Simulation summary

With DFT-r2SCAN, we obtain for the (001) face of monoclinic F8MgY2 (C2/m) (12.9-Å-thick slab) an electron affinity (EA) of 0.89 eV.
With DFT-HSE06, we obtain for the (110) face of cubic In2Rh (Fm-3m) (11.1-Å-thick slab) (remark: doubtful: it includes the strain energy of another functional's geometry) a surface energy γ of 0.99 J m-2.
Calculations on neutral Ru_Ir in rhombohedral IrMo3RuW3 (R3) (supercell of 32 atoms) with v2-sregTM yield a density of states within about 0.4 eV of the Fermi energy of 1.004 states/eV per atom.
When bulk ZnAs2 (P21/c) is measured, the band gap is 1.05 eV (a direct gap, at an unstated temperature, from exciton absorption spectra). Calculations on the (001) surface of ZnAs2 (P43212) (4.8 Å film) with PBEsol+U yield a calculated band gap E_g of 1.29 eV.
Calculations on neutral V_In (site 3 of 8) in a sheet of ordered InSe0.75S0.25 (supercell of 32 atoms) with DFT-r2SCAN yield a thickness t measured between outermost atomic centres of 5.530 angstrom, a mean outward displacement of first-shell atoms from the defect site of -0.781 angstrom and a maximum host-atom displacement Δr_max of 1.308 angstrom.
Calculations on a neutral C vacancy in Ta4AuSiC2 (P-6m2) (32-atom cell) with DFT-r2SCAN yield a density of states within about 0.4 eV of the Fermi energy of 0.442 states/eV per atom.
Experimentally, undoped O3Sc2 (Ia-3) has a band gap of 6.0 eV (approximate). With r²SCAN+rVV10, we obtain for Pt_Sc (site 3 of 3) in B-type O3Sc2 (1 in every 12 substituted) a calculated largest eigenvalue gap in the neighborhood of the Fermi level of 1.153 eV and a calculated HOMO-LUMO gap of 1.153 eV.
Calculations on Sb_S (site 2 of 6) in triclinic S3Sc2 (P-1) (1 in every 24 substituted) with DFT-PBEsol (remark: doubtful: the moment doesn't fit the electron count, so bands are partly filled on this k-mesh) yield a cell spin magnetic moment of 0.867 μ_B and a largest atomic spin magnetic moment of 0.279 μ_B.
Calculations on tetragonal FeIn5Y (P4/mmm) with DFT-r2SCAN yield a density of states within about 0.4 eV of the Fermi energy of 0.374 states/eV per atom and a largest atomic spin magnetic moment of 2.592 μ_B.
With DFT-r2SCAN, we obtain for a neutral In-on-Cu antisite (site 3 of 3) in MgCu9In2 (C2/m) (36-atom cell, from the pure elements) a ΔE_f of 0.33 eV.
In experiments on CdZn3O4 (alloy, P63mc), the band gap is 2.46 eV (film, near-band-edge luminescence). With r²SCAN+D3(BJ), we obtain for CdZn3O4 (I-42m) a calculated minimum direct band gap of 0.720 eV.
Calculations on monoclinic Au2K2Te4Th (C2/m) with DFT-HSE06 yield a lattice constant a of 17.91 angstrom, a b of 4.587 angstrom, a c lattice constant of 8.414 angstrom, a ρ of 6.393 g/cm3, a mean NN distance of 2.956 angstrom and an angle β between the conventional lattice vectors a and c of 114.1 degrees.
Calculations on the (100) face of tetragonal Ge2HfNi2 (I4/mmm) (7.6-Å-thick slab) with r²SCAN+rVV10 yield a density of states within about 0.2 eV of the Fermi energy of 0.841 states/eV per atom.
With HISS+SOC, we obtain for the (11-20) face of rhombohedral ordered Mg0.5Cd0.5Se0.5Te0.5 (R3m) (4.4-Å-thick slab) an electron affinity (EA) of 3.04 eV.
In the lab, bulk NbO2 (I41/a) shows a band gap of 0.88 eV. Calculations on the (001) face of monoclinic NbO2 (P21/c) (5.1-Å-thick slab) with DFT-HSE06 yield a calculated band gap E_g of 1.35 eV.
With DFT-HSE06, we obtain for the (010) face of monoclinic Mg3S2Se (Cc) (18.3-Å-thick slab) a surface energy γ of 0.55 J m-2.